[r²SCAN+rVV10] TiVInC (P63mc): volume = 14.0 Å³ per atom
[DFT-r2SCAN] Yb2Pd3Ir (R-3m) (remark: doubtful: two programs disagree under PBEsol): volume = 17.8 Å³ per atom
[rVV10] BiSbSSe2 (P2/m): volume = 28.0 Å³ per atom
[DFT-HSE06] Nb2Pt (P4/nmm): volume = 17.0 Å³ per atom
[vdW-DF2] HfNbC (Cm): volume = 15.9 Å³ per atom
[r²SCAN+SOC] AgPtCu10 (I4/mmm): volume = 12.3 Å³ per atom
[MACE-MPA-0 (machine-learned potential)] post-perovskite calcium stannate: volume = 12.6 Å³ per atom [experiment: CaSnO3 (Pm-3m): volume 10.97 Å³/atom (diffraction)]
[DFT-r2SCAN] Sr4SiGe3F4 (Pm): volume = 20.7 Å³ per atom